| crystal | symmetry | case | functional | volume [Å³ per atom] | experimental value |
|---|---|---|---|---|---|
| Ga2NP | Pmn21 | - | PET-OMat-S (machine-learned potential) | 16 | - |
| hafnium(IV) silicate | Cmmm | - | BLYP | 11 | HfSiO4 (I41/amd): volume = 10.73 Å³/atom (diffraction) |
| rutile tin(IV) oxide | - | - | PBEsol | 12 | volume = 11.91 Å³/atom (diffraction) |
| CaNaBO3 | C2/c | - | SevenNet-l3i5+D3(BJ) (machine-learned potential) | 12 | - |
| SnGe5Si2 | R3m | at 3 GPa | GFN1-xTB (tight binding) | 24 | - |
| AgAu | R-3m | started as CuPt type | PET-OMAD-S (machine-learned potential) | 17 | - |
| titanium orthosilicate | P63mc | - | LDA+U | 21 | - |
| W2C | P-31m | - | PBEsol | 12 | - |
| Sn2ZrHfS8 | C2/m | +0.5% uniaxial strain along [010] | PBE | 24 | - |
| Nb2AsP | Imm2 | -2.25% biaxial strain in the (001) plane | PET-OMAD-S (machine-learned potential) | 16 | - |
| anhydrous beryllium sulfate | I-4 | -2% uniaxial strain along [110] | PBEsol | 12 | unstrained BeSO4 (I-4): volume = 11.59 Å³/atom (diffraction) |
| TbNiAl3 | Pnma | - | PBE | 18 | - |